First-principles data

Co2PtPd (P4/mmm), +1% uniaxial strain along [001]
functional: DFT (PBEsol)
magnetization M: 1.11 Bohr magnetons per atom

trigonal VSn4S8Se2 (P3m1, trigonal)
functional: HSE06 hybrid DFT
remark: doubtful: it includes the strain energy of another functional's geometry
formation energy from the elements: -0.48 eV/atom

InGa3N4 (R3m), +1.5% shear strain between [0001] and [1-100]
functional: MS2
calculated smallest direct gap: 0.554 eV
measured: InGa3N4 (alloy, P63mc): band gap 2.55 eV (film, 105 nm, 295 K, optical transmission)

orthorhombic Hf3Ga5 (Pmmm, orthorhombic)
functional: r2SCAN meta-GGA
density of states within about 0.2 eV of the Fermi energy: 0.435 states/eV per atom